At the DFT (r2SCAN) level, hexagonal yttria (space group No. 164) shows a calculated band gap of 4.69 eV. Measurements on Y2O3 (Ia-3) find a band gap of 5.6 eV (approximate value).
At the DD-r2SCANH with spin-orbit coupling level, K2Ba2O3 (space group No. 12) shows a bandgap difference (lowest direct − fundamental, DD-r2SCANH) of 0.40 eV.
At the r2SCAN+rVV10 level, Y3BiS6 (space group P21/m) shows a D_calc of 4.68 g/cm³, a decomposition energy ΔE_d (compound minus competing phases) of 21 meV/atom and a cohesive energy of 5.32 eV/atom.
At the hybrid DFT (HSE06) level, ScSbTe3 (space group No. 62) shows a calculated band gap of 1.15 eV.
According to r2SCAN, with independent particles, BiSc5Se4 (space group Immm) has a k_film(365 nm) of 1.32 and a 365 nm refractive index (RI) of the film of 2.30.
According to DFT (r2SCAN), TaRh2(013) surface (space group No. 62) has a surface energy σ of 2.40 J/m2.
At the the bands' velocities (r2SCAN, with PBEsol's spin-orbit correction) level, α-pentatantalum trisilicide (space group No. 140) shows a Drude plasma frequency from r2SCAN, SOC-corrected where applicable of 3.61 eV.
According to r2SCAN+U+rVV10, Ti2GeO6 (space group No. 136) has a D_calc of 4.87 g/cm³ and a decomposition energy ΔE_d (compound minus competing phases) of 25 meV/atom.
According to hybrid DFT (HSE06), Ga4Al2O9 (space group No. 165) has a calculated smallest direct band-gap energy E_g,dir of 5.70 eV.
According to DFT (r2SCAN), RhAl5 (space group No. 140) has a formation enthalpy of -0.46 eV/atom.
According to HSE06+D3, ZnGaAsTe (space group No. 160) has a formation enthalpy of -0.42 eV/atom.
At the DFT-PBEsol level, YSc2O4 (space group Cmcm) shows an intrinsic resistivity at 300 K of 48.0 uOhm cm.
At the r2SCAN+rVV10 level, LiBeAs (space group No. 129) shows a V/N of 14.3 Å³ per atom. In the lab, it shows a volume of 14.57 Å³/atom (diffraction).
According to r2SCAN's bands fitted to HSE06's (with spin-orbit coupling), MgHg2Cd2Te5 (space group I-4m2) has a HSE06+SOC band gap of the bands used of 0.77 eV.
At the phonons at Γ and the response to a field (r2SCAN+rVV10) level, YCuTe2 (space group P2/m) shows an ε_s (AMSET input) of 17.7 and an effective polar optical phonon energy of 20 meV.
At the DFT (r2SCAN) level, Ac5Ir2O12 (space group No. 12) shows a largest local moment of 0.60 Bohr magnetons, a μ_0M of 0.00 T and an energy advantage of parallel spin alignment over the best alternative arrangement of -28 meV per magnetic atom.
At the r2SCAN+rVV10 level, SrGa4Se7(100) surface (space group No. 7) shows a surface energy σ of 0.54 J/m2.
At the fully quasi-harmonic phonons in HSE06 (with r2SCAN's k-mesh correction) level, BaMg2O3 (space group Immm) shows a mean linear thermal expansivity at T = 300 K from fully quasi-harmonic HSE06 phonons of 12.7 ×10⁻⁶ K⁻¹.
According to perturbation theory (r2SCAN), zinc-blende InP (space group F-43m) (temperature: 600, bands: hse06, carriers: holes, doping: 19) has an electronic contribution to the dielectric constant as entered in AMSET of 9.7.
At the HSE06+D3 level, KInBr4 (space group Pnna) shows a calculated smallest direct band-gap energy E_g,dir of 4.15 eV, a D_calc of 3.86 g/cm³ and a decomposition energy ΔE_d (compound minus competing phases) of -13 meV/atom.
According to DFT (r2SCAN), Ho2RuIr3 (space group No. 194) has a D_calc of 15.91 g/cm³, a decomposition energy ΔE_d (compound minus competing phases) of -17 meV/atom and a D(E_F) of 0.74 per eV per atom.
At the DFT (r2SCAN) level, MnNiAl (space group P63/mmc) shows an absorption length at 30.4 nm (TDDFT) of 26.0 nm, an absorption length at 58.4 nm (TDDFT) of 13.2 nm, a reflectivity at 30.4 nm (TDDFT) of 0.35 % and a reflectivity at 58.4 nm (TDDFT) of 8.6 %.
According to DFT (r2SCAN), strontium scandate (space group No. 63) has a r2SCAN-BTE κ_l ∥ a at 600 K of 5.46 W/mK, a r2SCAN lattice thermal conductivity κ_L in the b direction at 600 K from the phonon Boltzmann equation of 3.49 W/mK, a c-axis lattice thermal conductivity at 600 K from the Boltzmann transport equation with r2SCAN of 3.94 W/mK, a κ-weighted median phonon MFP (r2SCAN, BTE, 600 K) of 11.9 nm, an isotopically pure average lattice thermal conductivity at 600 K (r2SCAN, BTE) of 4.30 W/mK and a four-phonon contribution to the total scattering rate of heat-carrying phonons at 600 K (BTE, r2SCAN) of 11.0 %.
At the DFT (r2SCAN) level, Ag2Al2SeS3(001) surface (space group No. 5) shows a surface energy σ of 0.48 J/m2.
According to perturbation theory (r2SCAN), Ba3(BO3)P (space group No. 194) has an electronic contribution to the dielectric constant as entered in AMSET of 4.7.
At the DFT (r2SCAN) level, cubic quadruple perovskite PbMn7O12 shows a calculated band gap of 0.00 eV.
At the ensemble Monte Carlo (on r2SCAN's valleys corrected by HSE06) level, CdSc2S4 thiospinel shows an average electron transit velocity for the first 50 nm traveled in a 100 kV/cm field of 1.19 10⁷ cm/s and an electron drift velocity at 100 kV/cm of 1.30 10⁷ cm/s.
At the AMSET without the carriers' screening of phonons (r2SCAN's bands fitted to HSE06's, with spin-orbit coupling) level, orthorhombic MgSiN2 (space group Pna21) shows a μ_h (AMSET, 900 K) of 2 cm² V⁻¹ s⁻¹, a maximum p-type power factor at 900 K from AMSET of 5.6 μW/(cm K²), a p-type Seebeck coefficient S (10¹⁹ cm⁻³, 900 K, AMSET) of 546 μV K⁻¹, a figure of merit zT at 900 K and optimal hole doping, using an assumed value of κ_l of 0.43, a μ_h (AMSET, 900 K, second-best axis) of 1 cm² V⁻¹ s⁻¹ and a polar optical phonon scattering rate of holes in the pure crystal at 900 K of 371.1 per ps.
At the full matrix elements in PBEsol, on HSE06's bands level, Ga3AlP4 (space group I-42m) shows a μ_n computed using full matrix elements of 280 cm² V⁻¹ s⁻¹.
At the DFT (r2SCAN) level, WC-type MoN (space group P-6m2) shows a V/N of 10.1 Å³ per atom. In the lab, MoN (P63mc) shows a volume of 10.01 Å³/atom (diffraction).
At the full matrix elements in PBEsol, on HSE06's bands level, Cs3Au3As2 (space group R-3m) shows a mobility of holes computed using the full matrix elements of 6 cm² V⁻¹ s⁻¹.
According to Boltzmann equation in r2SCAN, AgCd2AlS4 (space group I-42m) has an off-diagonal share of κ_lat at 300 K with the r2SCAN meta-GGA of 4.03 %, an anisotropy factor κ_lat(max)/κ_lat(min) at T = 300 K from the BTE with the r2SCAN meta-GGA of 1.08, a r2SCAN BTE phonon thermal conductivity κ_ph in the direction of poorest heat conduction at 300 K of 2.11 W/mK, a mean phonon Γ/ω (r2SCAN, 300 K) of 2.5 % and an average κ_L at 300 K (BTE, r2SCAN) of 2.23 W/mK.